{"formula": "WMoS2Te2", "case": "sheet, +2.4% biaxial strain in its plane", "xc": "PET-OMAD-S (machine-learned potential)", "energy relative to the unstrained structure [meV/atom]": 12.90, "mean in-plane 2D stress (positive = tensile) [N/m]": 2.607}
{"formula": "NiAs-type CrTe", "case": "under biaxial strain of +1.2% in the (11-20) plane", "expt.": "unstrained CrTe (P63/mmc): volume 21.31 Å³/atom (diffraction)", "xc": "LDA", "mean atomic volume [Å^3/atom]": 21.2}
{"formula": "AlB3N3P", "sg": "Cm", "case": "-1.5% uniaxial strain along [001], other dimensions held", "xc": "PET-OMat-S (machine-learned potential)", "energy relative to the unstrained structure [meV/atom]": 9.299, "uniaxial tensile stress (negative in compression) [GPa]": 1.681}
{"formula": "In3Br2I", "sg": "P-6m2, no. 187", "xc": "GGA-PBEsol", "formation energy [eV atom⁻¹]": -0.62}
{"formula": "PtSn2HfSe8", "sg": "C2/m, no. 12", "xc": "MACE-MPA-0 (machine-learned potential)", "lowest zone-centre optic mode frequency (negative when imaginary) [cm⁻¹]": -29.85}
{"formula": "ordered PbS0.5Se0.5", "sg": "P-1, no. 2", "xc": "r²SCAN", "mean atomic volume [Å^3/atom]": 28.0}
{"formula": "hexagonal close-packed Ir", "case": "under biaxial strain of +1% in the (0001) plane", "xc": "PET-MAD-S 1.6 (machine-learned potential)", "energy relative to the unstrained structure [meV/atom]": 4.537, "direction-averaged in-plane stress σip (positive for tension) [GPa]": 4.911}
{"formula": "BiTe3", "sg": "R3m, no. 160", "xc": "SCAN", "computed band gap Eg [eV]": 0.00}
{"formula": "Pb5C4Ge", "sg": "R3m, no. 160", "case": "under 2 GPa pressure", "xc": "GGA-PBEsol", "relative volume change [%]": -2.488}
{"formula": "BiCu4LiO4", "sg": "C2, no. 5", "case": "under biaxial strain of -1% in the (001) plane", "xc": "GGA-PBEsol", "mean atomic volume [Å^3/atom]": 13.1}
{"formula": "Ga2InN3", "sg": "I-4m2, no. 119", "case": "[001] axis strained uniaxially by +2%", "xc": "GGA-PBEsol", "remark": "without LO-TO splitting", "maximum zone-center phonon frequency (no LO-TO splitting) [cm⁻¹]": 644}
{"formula": "Sn3ZnO4", "sg": "I4mm, no. 107", "case": "[001] axis strained uniaxially by -2%", "xc": "PBE+D3(BJ)", "mean atomic volume [Å^3/atom]": 16.8}
{"formula": "GaBNP", "sg": "P3m1, no. 156", "xc": "MACE-MPA-0 (machine-learned potential)", "formation energy [eV atom⁻¹]": -0.31}
{"formula": "antiperovskite InLa3C", "expt.": "a = 5.2 Å (powder X-ray diffraction)", "xc": "GGA-PBEsol", "volumetric mass density [g cm⁻³]": 6.547, "average nearest-neighbor distance [Å]": 2.797, "unit cell dimension a [Å]": 5.166, "mean distance d_avg of the 12 nearest atoms from the In site [Å]": 3.653}
{"formula": "Cu", "sg": "Fm-3m", "expt.": "volume 11.60 Å³/atom (diffraction)", "xc": "CHGNet 0.3.0 (machine-learned potential)", "mean atomic volume [Å^3/atom]": 11.8}
{"formula": "ordered Cd0.5Hg0.5Se", "sg": "P-4m2, no. 115", "xc": "GGA-PBEsol", "mean atomic volume [Å^3/atom]": 28.6}